- AgOsCa2O6 (Fm-3m): MACE-MPA-0 (machine-learned potential) lowest zone-centre optic mode frequency (negative when imaginary) -266.3 cm^-1
- NbMoS4 (P-6m2), +1% isotropic strain within the (0001) plane: PBE+D3(BJ) lowest zone-centre optic mode frequency (negative when imaginary) 28.63 cm^-1
- PbFCl-type LaOI (P4/nmm): DFT-PBE lowest zone-centre optic mode frequency (negative when imaginary) 49.01 cm^-1, ε∞ (isotropic average) 4.243, long-wavelength refractive index n∞ averaged over polarisation directions 2.060, Δn (ne − no) -0.267
- Si2N2O (Cmc21), under an applied pressure of 10 GPa: DFT-PBE lowest zone-centre optic mode frequency (negative when imaginary) 212.4 cm^-1, ε∞ (isotropic average) 3.447, long-wavelength refractive index n∞ averaged over polarisation directions 1.857 [expt.: Si2N2O (Cmc21) at ambient pressure: refractive index 1.74 (at 589 nm, least principal value)]
- anatase TiO2 (I41/amd), -2% isotropic strain within the (100) plane: DFT-PBEsol lowest zone-centre optic mode frequency (negative when imaginary) 106.1 cm^-1
- LuTaO4 (P21): DFT-PBEsol lowest zone-centre optic mode frequency (negative when imaginary) 113.5 cm^-1
- A15 V3As (Pm-3n): DFT (r2SCAN) lowest zone-centre optic mode frequency (negative when imaginary) 155.3 cm^-1
- W3Ni (Pm-3m): EAM (force field) lowest zone-centre optic mode frequency (negative when imaginary) 108.4 cm^-1
- SnSi5 (Imm2): PET-OMAD-S (machine-learned potential) lowest zone-centre optic mode frequency (negative when imaginary) 80.90 cm^-1
- GeSe, sheet: RPBE (remark: doubtful: it relaxed to a cell whose proportions differ from the given one's by over 8%) lowest zone-centre optic mode frequency (negative when imaginary) 69.25 cm^-1
- GaAlN2 (Pmc21), -3% uniaxial strain along [010], other dimensions held: DFT (r2SCAN) lowest zone-centre optic mode frequency (negative when imaginary) 149.8 cm^-1, ε∞ (isotropic average) 4.697, long-wavelength refractive index n∞ averaged over polarisation directions 2.167 [expt.: Al0.5Ga0.5N (alloy, P63mc): electronic permittivity 4.4 (film, in the basal plane, infrared ellipsometry)]
- BaMg4 (I4/mmm): PET-OMat-S (machine-learned potential) lowest zone-centre optic mode frequency (negative when imaginary) 86.26 cm^-1
- Fe2CoPtNi8 (Amm2): PET-OMat-S (machine-learned potential) lowest zone-centre optic mode frequency (negative when imaginary) 86.49 cm^-1
- lonsdaleite (C) (P63/mmc): PET-OMat-S (machine-learned potential) lowest zone-centre optic mode frequency (negative when imaginary) 531.6 cm^-1
- CoCu (P-6m2): MEAM (force field) lowest zone-centre optic mode frequency (negative when imaginary) 128.6 cm^-1
- M'-type YTaO4, (001) biaxial strain, ε∥ = +1.6%, ε⊥ = 0: DFT-PBE lowest zone-centre optic mode frequency (negative when imaginary) 84.67 cm^-1, ε∞ (isotropic average) 4.584, long-wavelength refractive index n∞ averaged over polarisation directions 2.141
- InAl2PAs2 (Imm2), (010) biaxial strain, ε∥ = +2.4%, ε⊥ = 0: DFT-PBE lowest zone-centre optic mode frequency (negative when imaginary) 76.73 cm^-1
- SrSc2TiO6 (R32): DFT-PBEsol lowest zone-centre optic mode frequency (negative when imaginary) -292.3 cm^-1
- ordered Ba0.5Ca0.5TiO3 (P4mm): DFT-PBE lowest zone-centre optic mode frequency (negative when imaginary) 72.17 cm^-1, ε∞ (isotropic average) 5.458, long-wavelength refractive index n∞ averaged over polarisation directions 2.336, Δn (ne − no) -0.184
- Sr2ScTaO6 (Amm2): DFT-PBEsol lowest zone-centre optic mode frequency (negative when imaginary) 36.19 cm^-1
- HfSe2, nanosheet, biaxially strained in plane by +0.8%: DFT (LDA) lowest zone-centre optic mode frequency (negative when imaginary) 97.01 cm^-1
- wurtzite SiGe (P63mc): GFN1-xTB (tight binding) lowest zone-centre optic mode frequency (negative when imaginary) 62.25 cm^-1
- ZrTe2 (P-3m1), -2% isotropic strain within the (0001) plane: PBE+D3(BJ) lowest zone-centre optic mode frequency (negative when imaginary) 101.5 cm^-1
- anti-CdI2-type CTa2: DFT-PBEsol lowest zone-centre optic mode frequency (negative when imaginary) 129.8 cm^-1
- wurtzite InSb (P63mc): DFT-PBE lowest zone-centre optic mode frequency (negative when imaginary) 29.94 cm^-1
- ordered HgS0.5Se0.5 (Pmc21): PET-OMat-S+D3(BJ) (machine-learned potential) lowest zone-centre optic mode frequency (negative when imaginary) 19.29 cm^-1
- ordered W0.5Mo0.5SeTe (P-6m2): r2SCAN+D3(BJ) lowest zone-centre optic mode frequency (negative when imaginary) 24.63 cm^-1
- rocksalt NaBr (Fm-3m), -1.5% isotropic strain within the (111) plane: DFT-PBE lowest zone-centre optic mode frequency (negative when imaginary) 129.0 cm^-1, ε∞ (isotropic average) 2.855, long-wavelength refractive index n∞ averaged over polarisation directions 1.690, Δn (ne − no) 0.003 [expt.: unstrained NaBr (Fm-3m): electronic permittivity 2.62 (square of refractive index, labelled sodium D line), refractive index 1.6412 (at 589.3 nm)]
- BaB6 (Pm-3m): DFT-PBEsol lowest zone-centre optic mode frequency (negative when imaginary) 186.5 cm^-1
- Nb3VCN3 (Pmm2): PET-OMAD-S (machine-learned potential) lowest zone-centre optic mode frequency (negative when imaginary) -109.2 cm^-1
- ordered KCl0.5Br0.5 (R-3m), +2.25% isotropic strain within the (0001) plane: DFT (LDA) lowest zone-centre optic mode frequency (negative when imaginary) 96.56 cm^-1
- BaCdF4 (R-3m): DFT-PBE lowest zone-centre optic mode frequency (negative when imaginary) 45.34 cm^-1